Crystal  Space group  Case  Method  Remark  Result  measured
L10 AlTi  -  -2% uniaxial deformation along [001]  optB88-vdW  -  volume per atom 16.2 Å³ per atom  -
Ga2N2V5Zr  Amm2, No. 38  -  vdW-DF3-opt1  -  volume per atom 12.4 Å³ per atom  -
In2CuAu  Amm2  -  DFT (LDA)  -  N(E) within ~0.2 eV of EF 0.330 states/eV per atom  -
GeKP  P3m1, No. 156  -  PET-OMat-S+D3(BJ) (machine-learned potential)  -  ΔEf -0.32 eV/atom  -
BaGa2Ni  R-3m, No. 166  in the unit cell of BaIrGa2  revTPSS  -  N(E) within ~0.2 eV of EF 0.813 states/eV per atom; average band velocity magnitude at EF 4.039 10⁵ m/s  -
Hf2Lu2O7  C2/m, No. 12  -  hybrid DFT (HSE06)  without LO-TO splitting  highest optical phonon frequency at Γ 881 cm⁻¹  -
Bi4O4STe  Cmmm, No. 65  -  DFT (LDA)  doubtful: the gap is so narrow that the bands may be inverted  electron band mass 0.16 m_0  -
Cu3Fe2  I4/mmm, No. 139  -  MACE-MPA-0 (machine-learned potential)  -  ΔEf 0.12 eV/atom  -
Al3V2  C2/m, No. 12  -  DFT (LDA)  -  N(E) within ~0.2 eV of EF 0.410 states/eV per atom  -
B2Mo2V  P4/mbm, No. 127  -  DFT-PBEsol  -  N(E) within ~0.2 eV of EF 0.524 states/eV per atom; G_VRH 205.2 GPa; Hill Young's modulus EH 504.6 GPa; elastic stiffness constant C11 588.3 GPa; elastic stiffness constant C12 155.1 GPa; elastic stiffness constant C13 186.7 GPa  -
AsTaY  I4/mmm, No. 139  -  BEEF-vdW  doubtful  N(E) within ~0.4 eV of EF 0.611 states/eV per atom  -
Co2FeHf3Pt6  C2/m, No. 12  -  DFT-PBEsol  doubtful: it relaxed to a cell whose proportions differ from the given one's by over 8%  net spin moment 0.30 μB per atom  -
Ba3Ge2In3O14Sb  P321, No. 150  -  DFT-PBEsol  -  lowest ω_opt(Γ) (< 0 if imaginary) -50.92 cm⁻¹; average electronic part of the relative permittivity 3.737; isotropically averaged refractive index n(λ → ∞) 1.933; birefringence (ne − no) 0.035  -
Si5Sn3  R3m, No. 160  4 GPa  rev-vdW-DF2  -  N(E) within ~0.2 eV of EF 0.026 states/eV per atom  -
Ba2AgSbO6  I4/m  -  DFT (r2SCAN)  -  ΔEf -1.90 eV/atom  -
Ti2NbSb  P4/mmm  -  MACE-MPA-0 (machine-learned potential)  -  ΔEf -0.33 eV/atom  -
Ca2GaLaN  P4/mmm, No. 123  -  DFT (r2SCAN)  -  ΔEf -0.84 eV/atom  -
SnGeSi  P-1  -  DFT-PBEsol  -  N(E) within ~0.4 eV of EF 0.074 states/eV per atom  -
Rb2SnCl2Br4  C2/m  -  PET-MAD-S 1.6+D3(BJ) (machine-learned potential)  -  volume per atom 31.5 Å³ per atom  -
BiCuLa2S5  Ima2, No. 46  -  DFT-PBEsol  without LO-TO splitting  highest optical phonon frequency at Γ 364 cm⁻¹  -
Ta2Mo2CN3  Pmm2  -  PBEsol+DMFT  -  calculated energy band gap 0.00 eV  -
BaCu3Pd2  P6/mmm, No. 191  in the unit cell of BaNi2Cu3  DFT-PBEsol  -  calculated energy band gap 0.00 eV  -
CsNa2O4Sb  I-42m, No. 121  -  DFT (LDA)  -  static dielectric constant ε0 6.6  -
LiFe2IO6  R3  -  DFT (r2SCAN)  -  calculated lowest direct band-gap energy E_dir 1.653 eV  -
C3Si5  Amm2, No. 38  -  DFT-PBEsol  -  volume per atom 12.2 Å³ per atom  -
CoSiTa4  I422, No. 97  +1.6% uniaxial deformation along [110]  DFT (LDA)  -  N(E) within ~0.2 eV of EF 0.901 states/eV per atom; strain energy per atom 3.625 meV per atom; axial stress under uniaxial loading (tensile positive) 4.764 GPa  -
Ti2InGa  P4/mmm  on the lattice of Ti2InAl  DFT-PBEsol  -  calculated energy band gap 0.00 eV  -
C4MoNbTi2  P4mm, No. 99  -  hybrid DFT (HSE06)  -  ΔEf -0.67 eV/atom  -
TaAu  Cmme  at 10 GPa  DFT (LDA)  -  volume per atom 16.2 Å³ per atom  -
Cd3HgSeTe3  R3m  -  PET-OMAD-S (machine-learned potential)  without LO-TO splitting  highest optical phonon frequency at Γ 167 cm⁻¹  -
Hg2Zn3SSe4  R3m  +1.2% biaxial strain in the (11-20) plane  DFT (r2SCAN)  without LO-TO splitting  highest optical phonon frequency at Γ 304 cm⁻¹  -
1T-NbTe2  P-3m1  at 1 GPa  r2SCAN+D3(BJ)  without LO-TO splitting  highest optical phonon frequency at Γ 267 cm⁻¹  NbTe2 (monoclinic distorted 1T, C2/m) at ambient pressure: highest zone-centre phonon 254.1 cm⁻¹ (Raman spectroscopy)